DFT results

ordered Nb2In0.5Ga0.5C (P-6m2), biaxial ε_∥ = -2.4%, (0001) plane | DFT (r2SCAN) | cell parameter a: 3.084 Å | c: 14.30 Å | volumetric mass density: 8.183 g/cc | average nearest-neighbour interatomic distance: 2.361 Å | min. Ga–1NN distance: 2.826 Å | maximum first-shell Ga–neighbour separation r_max: 3.084 Å
L12 CuAu3, biaxial ε_∥ = +1%, (110) plane | DFT-PBEsol (remark: doubtful) | electronic density of states near the Fermi level (within about 0.2 eV): 0.321 states/eV per atom | average electron speed at the Fermi level: 8.383 10⁵ m/s
Mn2NiIn3 (P4/mmm), +1% biaxial strain in the (110) plane | DFT-PBEsol | cell volume per atom: 16.2 Å³ per atom
MnFeSe2 (P-4m2), +3% uniaxial strain along [001], other dimensions held | TM | electronic density of states near the Fermi level (within about 0.2 eV): 0.495 states/eV per atom | average electron speed at the Fermi level: 3.417 10⁵ m/s | DOS spin polarization near E_F: 37.55 % | largest local spin magnetic moment μ_spin: 2.178 Bohr magnetons
Nb2Pt3S6Se4 (P3m1) | r2SCAN+D3(BJ) | cell parameter a: 3.536 Å | c: 28.02 Å | volumetric mass density: 7.000 g/cc | average nearest-neighbour interatomic distance: 2.472 Å
VRb2FrTe4 (I-42m) | PET-MAD-S 1.6 (machine-learned potential) | cell volume per atom: 44.9 Å³ per atom
PtCoTi6 (I4/mmm) | DFT-PBEsol | volumetric mass density: 7.409 g/cc | average nearest-neighbour interatomic distance: 2.670 Å | cell parameter a: 4.305 Å | c: 13.09 Å | average distance from the Pt site to its 12 nearest neighbors: 2.774 Å
Al2AgNi6 (Fmmm) | PET-OMat-S (machine-learned potential) | E_form: -0.21 eV atom⁻¹
TaSn (P63/mmc) | vdW-DF-cx (remark: without LO-TO splitting) | highest optical phonon frequency at Γ: 232 cm^-1
CoPd3 (P63/mmc) | LAK | calculated E_g: 0.00 eV
TlCoRhTi (F-43m) | DFT (LDA) | net magnetization: 0.22 μB per atom
ordered Ga0.5Al0.375In0.125As0.75Sb0.25 (Cm), uniaxial [100] strain of +2.4% | DFT (r2SCAN) | calculated minimum direct energy gap: 0.572 eV
Al5Rh2Ti (Cm) | DFT-PBEsol | electronic density of states near the Fermi level (within about 0.2 eV): 0.527 states/eV per atom
Ga2Sr2O5 (Immm) | DFT (r2SCAN) | CBM effective mass: 0.48 m_e
Hf2WCo3AlGe2 (Pm) | HSE03 | electronic density of states near the Fermi level (within about 0.2 eV): 0.270 states/eV per atom
orthorhombic tridymite (silicon(IV) oxide) (C2221) | hybrid DFT (HSE06) | calculated minimum direct energy gap: 7.418 eV; vs expt.: SiO2 (P42/mnm): optical gap = 8.75 eV (single crystal, 290 K, optical absorption threshold)
Co4NiAl3 (P4mm) | DFT (r2SCAN) | net magnetization: 0.67 μB per atom
WNb2S4Se2 (P3m1), +3% biaxial strain in the (0001) plane | rev-vdW-DF2 | cell volume per atom: 21.3 Å³ per atom
MnCaBaO4 (I4mm), uniaxial [001] strain of +1.5% | DFT-PBEsol (remark: doubtful) | hole eff. mass (directional harmonic avg.): 1.701 m_e
3C-carborundum (F-43m), biaxial ε_∥ = +2%, (111) plane | PBE0 | calculated E_g: 2.93 eV; vs expt.: unstrained SiC (cubic, F-43m): band gap = 2.39 eV (300 K)
α-B (R-3m) | MACE-MPA-0 (machine-learned potential) | cell volume per atom: 7.2 Å³ per atom; vs expt.: volume = 7.32 Å³/atom (diffraction)
orthorhombic AgCNS, biaxial ε_∥ = +3%, (001) plane | DFT-PBEsol | CBM effective mass: 0.67 m_e
cadmium hexafluorozirconate (P-31c) | SevenNet-l3i5 (machine-learned potential) | lowest q = 0 optical phonon frequency ν_opt (minus sign if imaginary): 54.79 cm^-1
BiRbCs2F6 (Fm-3m) | SOGGA | cell volume per atom: 23.3 Å³ per atom; vs expt.: volume = 22.96 Å³/atom (diffraction)